formula; symmetry; case; measured; method; remark; result
W2MnPd9; P4/mmm; -; -; r2SCAN+rVV10; -; magnetic moment per atom 0.6 μB per atom
Ba₄Au₂AsP; No. 10; -; -; PBEsol; doubtful; lattice parameter a 7.872 Å
SrTaNO2; Ima2; -1.5% biaxial strain in the (001) plane; unstrained SrTaNO2 (I4/mcm): band gap 2.1 eV; HSE06; -; "computed direct band gap 1.844 eV; E_strain 8.828 meV/atom; average of the two in-plane principal stresses (tension taken as positive) -7.052 GPa"
V₃ZnN₂; No. 194; -; -; r2SCAN; -; "crystal density 6.442 g cm⁻³; mean distance to the closest neighbouring atom 2.114 Å; lattice parameter a 2.859 Å; unit-cell parameter c 17.93 Å; mean distance between the V site and its first-shell neighbors 2.014 Å"
MoCuO₄; No. 65; -; MoCuO4 (P-1): volume 12.68 Å³/atom (diffraction); MACE-MPA-0 (machine-learned potential); -; cell volume per atom 12 Å³/atom
Pb₃Cd₂Sn₃S₈; No. 8; -; -; B1WC; doubtful; computed band gap 0.6 eV
La₂Rh₄Si₄ON; No. 123; -; -; r2SCAN; -; density of states within about 0.4 eV of the Fermi energy 0.367 states/eV per atom
Cr3Fe; Pm-3n; -; -; HSEsol; doubtful; "ν (Hill average) 0.319; longitudinal wave velocity of the polycrystalline aggregate 7.731 km/s; transverse wave speed c_T in a polycrystalline solid 3.986 km/s; Debye characteristic temperature from elastic data 606.5 K"
Co₅Al₇; No. 38; [100]–[010] shear strain: +1.5%; -; PBEsol; -; "mean distance to the closest neighbouring atom 2.418 Å; shortest center-to-vertex distance in the Al coordination polyhedron 2.349 Å; distance from Al to its farthest first-shell neighbor 2.877 Å"
NbCo2; P63/mmc; -1.5% uniaxial strain along [0001], other dimensions held; -; MACE-MPA-0 (machine-learned potential); -; "E_strain 2.478 meV/atom; tension-positive uniaxial stress -4.218 GPa"
Sr₂MgBr₆; No. 12; -; -; r2SCAN+D3(BJ); -; cell volume per atom 29 Å³/atom
C8H4As2; P21/c; at 4 GPa; -; TASK; -; harmonic average of the effective mass of holes over crystal directions 0.808 m₀
ZnHgS₂; No. 11; constrained to the CdHgS₂ lattice; -; HSE06; -; electron effective mass 0.22 m₀
CdGa₂SnAs₄; No. 121; -; -; PBEsol+SOC; -; computed band gap 0.0 eV
Sc4CoNi3Ga8; Cm; -; -; LDA; -; density of states within about 0.4 eV of the Fermi energy 0.521 states/eV per atom
LuNbS4; C2/c; -; -; SevenNet-0 (machine-learned potential); -; B_0 52 GPa
MgCu2SiSSe3; Cm; -1.6% biaxial strain in the (001) plane; -; PBEsol; -; cell volume per atom 20 Å³/atom
Co₃GaAl₂; No. 123; -; -; PBEsol; -; cell volume per atom 11 Å³/atom
TaTiCo₆; No. 25; -; -; PBEsol; -; formation energy -0.2 eV atom⁻¹
YBO₂Se; No. 36; under uniaxial strain of -1.2% in the [010] direction; -; r2SCAN; doubtful; harmonic average of the effective mass of holes over crystal directions 0.745 m₀
InPd₄BiSb₂; No. 8; atomic ordering with Cm symmetry; -; PET-OMat-S (machine-learned potential); -; cell volume per atom 21 Å³/atom
CsRb₂Au₃Sb₂; No. 166; -; -; HSE06; -; "crystal density 6.678 g cm⁻³; mean distance to the closest neighbouring atom 3.093 Å; lattice parameter a 6.663 Å; unit-cell parameter c 22.08 Å; ⟨d_NN⟩ (Rb site, 14-fold coordination) 3.892 Å"
XeCl₂; No. 139; -; -; r2SCAN+D4; without LO-TO splitting; highest phonon wavenumber at q = 0 (without LO–TO splitting) 509 cm^-1
Hg₇S₆Te; No. 166; -; -; r2SCAN; -; density of states within about 0.4 eV of the Fermi energy 0.373 states/eV per atom
CsK3Cl8F4; I4/mmm; -; -; HSE06; -; computed band gap 4.2 eV
MgTaOs2; P4/mmm; -; -; PBEsol+SOC; -; Debye characteristic temperature from elastic data 349.0 K
LuNi₂Ge₂; No. 139; -; -; mBEEF; -; cell volume per atom 15 Å³/atom
BaGeSi; P213; -; -; OFR2; doubtful: it includes the strain energy of another functional's geometry; formation energy -0.5 eV atom⁻¹
Au4InSb3; Cmmm; -1.5% biaxial strain in the (010) plane; -; PBEsol; -; "density of states within about 0.2 eV of the Fermi energy 0.451 states/eV per atom; E_strain 6.096 meV/atom; average of the two in-plane principal stresses (tension taken as positive) -2.966 GPa"
Ca3STe2; P-3m1; -; -; LDA; -; formation energy -1.9 eV atom⁻¹
Os₈Al; No. 139; -; -; PET-OMat-S (machine-learned potential); -; cell volume per atom 15 Å³/atom
Hf₄MoIr₃; No. 139; -; -; r2SCAN; -; density of states within about 0.2 eV of the Fermi energy 0.336 states/eV per atom